Calculated properties

ordered Cs₀.₇₅Rb₀.₂₅H (Pm3̄m) / optB88-vdW / formation energy per atom -0.30 eV/atom
AgMg₂Sn₂(001) slab (I4₁/amd), 10.5 Å thick film / PBEsol / average distance from each atom to its closest neighbor 2.798 Å / distance between the top and bottom atomic planes of the slab 8.440 Å / shortest nearest-neighbor distance 2.747 Å
AlB2-type B₂V(112̄0) slab, 6.0 Å thick film / MACE-MPA-0 (machine-learned potential) / specific surface energy 3.12 J m-2
α-Zr / ADP (force field) / volume 23.1 Å3/atom; vs measured: volume = 23.28 Å³/atom (diffraction)
Hf₂N₈Si₃Zr (P1) / PET-OMAD-S (machine-learned potential) / isotropic shear modulus μ (Hill approximation) 71.08 GPa / Young's modulus (Voigt–Reuss–Hill average) 184.1 GPa / Γ-point frequency of the computational cell's topmost phonon branch 899.0 1/cm / formation energy referenced to the R3 phases of Zr₃Si₃N₈ and Hf₃Si₃N₈ 0.565 meV atom⁻¹ / ν (Hill average) 0.295 / polycrystalline longitudinal elastic wave velocity v_l 6.093 km/s
BN, sheet / PBE / ionisation energy 5.78 eV
Ge₂S₅Sb₂ (Cm) / r2SCAN / volume 24.0 Å3/atom
IrCuAl4 (I422), neutral Ir vacancy, 24-atom cell / PBE / mean outward NN displacement Δr around the defect -0.057 Å / largest displacement magnitude among host-lattice atoms 0.162 Å
AlCoCu (F4̄3m) / r2SCAN / total magnetic moment per atom 0.48 μB per atom
Cd2Zn2S3Se (P3m1), Hg substituting for Zn (site 1 of 2), 1 in 8 / HSE06 / computed largest energy gap near the Fermi level 1.764 eV / computed electronic gap between occupied and empty levels 1.764 eV
BiSbTe3 (R3m) / LDA / elastic stiffness coefficient c44 35.73 GPa / ν (Hill average) 0.245
ordered ZnSe₀.₅Te₀.₅(112̄0) slab (P3m1), 6.3 Å thick film / PBE / average distance from each atom to its closest neighbor 2.481 Å / distance between the top and bottom atomic planes of the slab 4.725 Å / shortest nearest-neighbor distance 2.405 Å
stishovite (O₂Si) (P4₂/mnm), with +1% equibiaxial strain applied parallel to (001) / HSE06@PBE / computed largest energy gap near the Fermi level 7.028 eV / computed electronic gap between occupied and empty levels 7.028 eV; vs measured: unstrained O2Si (P42/mnm): optical gap = 8.75 eV (single crystal, 290 K, optical absorption threshold)
ordered Ga₀.₅Al₀.₅P (P3m1), C atom occupying a P lattice site (next to 3 Al and 1 Ga), 1-in-18 replacement / PBEsol / lattice constant a 3.809 Å / c-axis length 6.268 Å / ⟨d⟩ from the doped site to its 4 NNs 1.996 Å / ΔV_atom/V_atom -2.974 %
AgCa (Cmcm) / PET-MAD-S 1.6 (machine-learned potential) / formation energy per atom -0.31 eV/atom; vs measured: formation enthalpy = -0.2902 eV/atom (alpha-TlI type, solution calorimetry)
AuCs₃Cu₂N₆Zr₃ (C222) / PBEsol / average nearest-neighbor distance around Au (CN = 4) 2.286 Å
cubic Laves phase Au₂Na, As atom occupying a Na lattice site, 1-in-8 replacement / PET-OMAD-S (machine-learned potential) / substitution energy 1.73 eV
NbVW2S7Se (Pm) / PBE+D3(BJ) / volume 17.7 Å3/atom
Ge₂Hf(010) slab (Cmcm), 14.7 Å thick film / PBE / electron work function 4.15 eV
ordered TaAs₀.₅P₀.₅, slab model of the (112̄0) surface, approximately 10 Å thick, with Si on the outermost As sites / PBEsol / electron work function 4.33 eV
As₂SnZn (P4̄m2) / PBE / lattice constant a 4.217 Å / c-axis length 5.903 Å
NbS₂Te₂W (Cm) / r²SCAN+D3(BJ) / lattice constant a 12.99 Å / unit-cell parameter b 3.437 Å / c-axis length 5.963 Å / mass per unit volume 7.524 g/cc / average distance from each atom to its closest neighbor 2.525 Å / conventional unit cell angle β 98.82 °
ordered LiCl₀.₇₅Br₀.₂₅ (C2/m) / PBE (remark: doubtful) / direction-averaged hole mass m_h (harmonic mean) 1.043 m0
W2MoSiGe5 (C2), (001) surface, 13.5 Å film / RPBE (remark: doubtful: it includes the strain energy of another functional's geometry) / specific surface energy 0.91 J m-2